1. As2LuPZn3 (P-6m2), -0.5% uniaxial strain parallel to [0001]: LDA m_e* 0.10 mₑ
2. cobalt zinc iron oxide (Co3ZnFe8O16) (P-4m2): PBE+U maximum spin magnetic moment on a single atom 4.290 μB
3. wurtzite InN (P63mc), at 1.5 GPa: PBEsol (remark: without LO-TO splitting) highest-frequency Γ mode without LO–TO splitting 570 1/cm [observed: InN (F-43m): highest zone-centre phonon 457 cm⁻¹ (film, Raman scattering)]
4. titanium tungsten nitride (TiWN) (P3m1): PBE near-Fermi-level density of states (DOS, window half-width ≈ 0.2 eV) 0.428 states/eV per atom, Fermi velocity averaged over the Fermi surface 5.204 10⁵ m/s
5. HgS2SeZn2 (Cm): r²SCAN lowest zone-center optical phonon frequency (negative if imaginary) 36.70 1/cm
6. zincblende BP, -1% uniaxial strain parallel to [111]: PBEsol lattice constant a 4.508 Å, mass per unit volume 3.029 g/cm³, mean nearest-neighbour distance 1.943 Å, shortest bond length from P to its first coordination sphere 1.943 Å, longest P–X distance (X = first-shell neighbor) 1.955 Å, average strain perpendicular to the loading direction 0.099 % [observed: unstrained BP (sphalerite, F-43m): a = 4.538 Å (298 K, low-temperature form), density 2.9 g/cm³ (low-temperature form)]
7. indium scandium oxide (InScO3) (C2/m), biaxially strained by +1% in the (010) plane: PET-OMAD-S (machine-learned potential) cell volume per atom 13 Å3/atom
8. lanthanum aluminum nitride (LaAl2N3) (P-3m1): PBEsol near-Fermi-level density of states (DOS, window half-width ≈ 0.2 eV) 0.251 states/eV per atom, Hill shear modulus 72.65 GPa, polycrystalline Young's modulus (Hill) 191.0 GPa, elastic tensor component C11 241.5 GPa, elastic tensor component C12 112.3 GPa, elastic tensor component C13 108.4 GPa
9. TiSeTe (P-6m2): optB88-vdW cell volume per atom 26 Å3/atom
10. Zr2Nb2CrC5 (R-3m): PBE (remark: doubtful) ΔH_f -0.5 eV atom⁻¹
11. CrTiNbN3 (P3m1), +1% biaxial strain in the (11-20) plane: PBEsol (11-20) out-of-plane strain -0.687 %
12. SbScSe2Te (R3m), +2.25% uniaxial strain parallel to [1-100]: PBE+D3(BJ) lattice constant a 4.045 Å, cell parameter along the c axis 28.44 Å, mass per unit volume 5.671 g/cm³, mean nearest-neighbour distance 2.790 Å, shortest bond length from Te to its first coordination sphere 2.840 Å, longest Te–X distance (X = first-shell neighbor) 2.852 Å
13. hafnium tungsten titanium oxide (HfWTi2O8) (C222), biaxially strained by +3% in the (001) plane: PBEsol net spin moment 0.1 Bohr magnetons per atom
14. AsBIn4P4 (Imm2): SCAN cell volume per atom 23 Å3/atom
15. La2Li2O10Si3 (I4/mmm): r²SCAN ΔH_f -3.0 eV atom⁻¹
16. MoAg (Cmmm), -3% uniaxial strain along [100]: PBE near-Fermi-level density of states (DOS, window half-width ≈ 0.2 eV) 0.665 states/eV per atom, Fermi velocity averaged over the Fermi surface 5.642 10⁵ m/s